Crystal	Space group	Case	Theory	Remark	Result	experimental value
monoclinic La5YO9	Cm	-3.6% (010) biaxial strain	HSE06@PBE	-	calculated energy band gap 5.48 eV	-
trigonal PbSi5C6	P3m1	-	MACE-MPA-0 (machine-learned potential)	-	elastic constant C44 96.48 GPa	-
monoclinic GaTaSe4	P2/m	+3% [001] uniaxial strain, lateral dimensions fixed	PBE+D3(BJ)	-	density of states within about 0.2 eV of the Fermi energy 0.303 states/eV per atom; E_strained − E_unstrained 5.547 meV atom⁻¹; longitudinal stress in uniaxial tension (+) or compression (−) 2.679 GPa	-
trigonal Pb5SiC2	P3m1	+0.75% (0001) biaxial strain	DFT (PBEsol)	-	density of states within about 0.2 eV of the Fermi energy 0.461 states/eV per atom; E_strained − E_unstrained 0.985 meV atom⁻¹; mean in-plane stress σ∥ (positive = tensile) 1.103 GPa	-
Pb6SeTe5	P-3m1	+2% uniaxial strain along [11-20], other dimensions held	DFT (PBEsol)	doubtful	me* 0.12 m_e	-
CoZnO2	P3m1	-	PET-OMat-S (machine-learned potential)	without LO-TO splitting	highest optical phonon frequency at Γ 543 cm⁻¹	-
Pd3Au2CuSn6	P-3m1	-	DFT (PBE)	-	mean atomic volume 21.4 A^3/atom	-
α-stannous oxide	-	+1.5% (001) biaxial strain, out-of-plane dimension fixed	optB88-vdW	doubtful: the pseudopotential, basis or grid may have caused an error; without LO-TO splitting	highest optical phonon frequency at Γ 534 cm⁻¹	-
zinc-blende GaN	F-43m	+1.5% uniaxial strain along [001]	r²SCAN+D3(BJ)	-	harmonic average of the effective mass of holes over crystal directions 0.384 m_e; E_strained − E_unstrained 1.364 meV atom⁻¹; longitudinal stress in uniaxial tension (+) or compression (−) 2.644 GPa	unstrained GaN (hexagonal, P63mc): hole mass 0.6 m_e (298 K)
orthorhombic NaLiCu2O2	Immm	-	MACE-MPA-0 (machine-learned potential)	-	mean atomic volume 14.1 A^3/atom	-
β-GaSe	P63/mmc	at 1 GPa	DFT (LDA)	without LO-TO splitting	highest optical phonon frequency at Γ 322 cm⁻¹	GaSe (hexagonal layered (beta), P63/mmc) at ambient pressure: highest zone-centre phonon 306.4 cm⁻¹ (single crystal, Raman scattering)
monoclinic SnGe3Si2N8	Pm	-	PET-OMat-S (machine-learned potential)	without LO-TO splitting	highest optical phonon frequency at Γ 919 cm⁻¹	-